DFT results

Q: What does r2SCAN give for monoclinic potassium lithium cobalt oxide KLiCoO₂ (P2₁/c, #14)?
A: The calculated band gap is 1.77 eV.

Task: estimate the r2SCAN+U result for monoclinic lithium chromium vanadium oxide Li₃CrV₂O₆ (C2/m, #12).
Answer: calculated band gap 1.27 eV

Task: estimate the GW (G₀W₀@r2SCAN) result for low-cristobalite aluminum phosphate.
Answer: calculated band gap 9.50 eV
Experimentally, AlPO4 (phase not stated) has an optical gap of 8.1 eV.

Q: What does r2SCAN give for tetragonal lithium protactinium nitride LiPaN₂ (I4₁/amd, #141)?
A: The calculated band gap is 1.98 eV.

Task: estimate the HSE06 result for CsBiSe2 (C2/c).
Answer: calculated band gap 2.21 eV

Task: estimate the r2SCAN+rVV10 result for La3CI6 (P-1).
Answer: calculated band gap 0.72 eV

Task: estimate the HSE06 result for orthorhombic potassium nickel sulfide K₂Ni₃S₄ (Fmmm, #69).
Answer: calculated band gap 2.12 eV

Q: What does r2SCANh give for trigonal ZnHfTeO₆ (P3̄1c, #163)?
A: The calculated band gap is 4.64 eV.

Task: estimate the HSE06 result for SrReO3 (Pm-3m).
Answer: calculated band gap 2.43 eV

Q: What does HSE06 give for hexagonal ordered GeSe₀.₅S₀.₅ (P6₃mc, #186)?
A: The calculated band gap is 0.49 eV.
Experimentally, GeSe0.5S0.5 (alloy, Pnma) has a band gap of 1.28 eV (optical absorption).

Task: estimate the HSE06 result for orthorhombic bismuth trifluoride (BiF₃) (Cmcm, #63).
Answer: calculated band gap 6.84 eV

Q: What does r2SCAN give for trigonal rubidium gadolinium fluoride Rb₃GdF₆ (P3̄m1, #164)?
A: The calculated band gap is 5.43 eV.

Q: What does HSE06 give for trigonal calcium beryllium phosphide CaBe₂P₂ (P3̄m1, #164)?
A: The calculated band gap is 1.37 eV.

Q: What does HSE06 give for hexagonal silver iodide (AgI) (P6₃/mmc, #194)?
A: The calculated band gap is 1.42 eV.
When AgI (cubic) is measured, the band gap is 2.8 eV.

Task: estimate the HSE06 result for rhombohedral manganese rhodium oxide MnRhO₃ (R3, #146).
Answer: calculated band gap 1.56 eV

Task: estimate the r2SCAN result for trigonal cesium iron molybdenum oxide CsFeMo₂O₈ (P3̄m1, #164).
Answer: calculated band gap 2.12 eV

Task: estimate the r2SCANh result for orthorhombic K₃Mg₄Se₄Br₃ (Pmc2₁, #26).
Answer: calculated band gap 3.98 eV

Q: What does r2SCAN give for tetragonal intermetallic LaCoSn (P4/nmm, #129)?
A: The calculated band gap is 0.00 eV.

Q: What does HSE06 give for RbVCl3 (P63/mmc)?
A: The calculated band gap is 4.39 eV.

Task: estimate the HSE06 result for RbZnGaAs2 (I-4m2).
Answer: calculated band gap 0.22 eV

Task: estimate the r2SCAN+U result for Ba2NiUO6 (Fm-3m).
Answer: calculated band gap 1.92 eV

Q: What does r2SCAN+U give for double perovskite Sr₂FeSbO₆ (P2₁/c, #14)?
A: The calculated band gap is 2.49 eV.

Task: estimate the HSE06 result for La2MoO6 (C2).
Answer: calculated band gap 4.87 eV
Experimentally, La2MoO6 (I-42m) has a band gap of 3.65 eV (powder, absorption edge from reflection spectrum).

Q: What does r2SCAN+U+rVV10 give for NiMn2O4 (Fdd2)?
A: The calculated band gap is 1.46 eV.

Task: estimate the HSE06 result for orthorhombic SiBr₂F₂ (Fdd2, #43).
Answer: calculated band gap 6.09 eV

Q: What does PBE give for hexagonal Ni₂PSe (P6̄m2, #187)?
A: The calculated band gap is 0.00 eV.

Q: What does DD-r2SCANH with spin-orbit coupling give for trigonal NaBaAsO₄ (P3m1, #156)?
A: The calculated band gap is 7.58 eV.

Q: What does HSE06 give for HfTi2S6 (P-31m)?
A: The calculated band gap is 1.08 eV.

Q: What does r2SCAN+rVV10 give for trigonal lithium indium aluminum chloride LiIn₂AlCl₆ (P3̄m1, #164)?
A: The calculated band gap is 3.76 eV.

Task: estimate the HSE06+D3 result for rhombohedral cadmium iodide (CdI₂) (R3̄m, #166).
Answer: calculated band gap 3.20 eV
When CdI2 (phase not stated) is measured, the band gap is 3.1 eV (bulk).

Task: estimate the HSE06 result for beta-diselenium dibromide.
Answer: calculated band gap 2.61 eV

Task: estimate the r2SCAN result for rhombohedral cesium strontium silicide Cs₂Sr₃Si₈ (R3̄m, #166).
Answer: calculated band gap 1.35 eV